DFT results

* Co4RuSi4W in Cmmm, No. 65: MACE-MPA-0 (machine-learned potential) mean atomic volume 12 Å³ per atom
* Ba2BiHgSb in P21/m, No. 11: HSE06 mean atomic volume 39 Å³ per atom
* As3LiTi2 in P-4m2, No. 115: OFR2 mean atomic volume 16 Å³ per atom
* SnB2TiS6 in R-3, +1% biaxial strain in the (0001) plane: LDA mean atomic volume 19 Å³ per atom
* Ca2Si in Fm-3m: PET-OMAD-S (machine-learned potential) mean atomic volume 30 Å³ per atom
* indium(II) telluride in R-3m, No. 166: LDA mean atomic volume 34 Å³ per atom; vs observed: InTe (Fm-3m): volume 29.22 Å³/atom (diffraction)
* BeMg3S4 in I-42m, No. 121: r2SCAN mean atomic volume 20 Å³ per atom
* Hf2Au3Zn in P4mm: r2SCAN mean atomic volume 18 Å³ per atom
* Ge2HfO8Zr in Cm, No. 8: r²SCAN+SOC mean atomic volume 12 Å³ per atom
* Ga2MgTi in P4/mmm, No. 123, +0.8% uniaxial strain parallel to [001]: HSE06 mean atomic volume 16 Å³ per atom
* AlLa3S in Pm-3m, No. 221: r2SCAN mean atomic volume 33 Å³ per atom
* Ir3Mo in P63/mmc, No. 194, under biaxial strain of -0.75% in the (0001) plane: PET-OMat-S (machine-learned potential) mean atomic volume 14 Å³ per atom; vs observed: unstrained Ir3Mo (P63/mmc): volume 14.29 Å³/atom (diffraction)
* InGa2PSb2 in Cm: r2SCAN mean atomic volume 28 Å³ per atom
* HfS3TeZr in Cm, No. 8: rVV10 mean atomic volume 26 Å³ per atom
* Ge5Si2C in P3m1: HSE06 mean atomic volume 19 Å³ per atom
* MgZrN2 in I41/amd, -3% biaxial strain in the (001) plane: r2SCAN mean atomic volume 11 Å³ per atom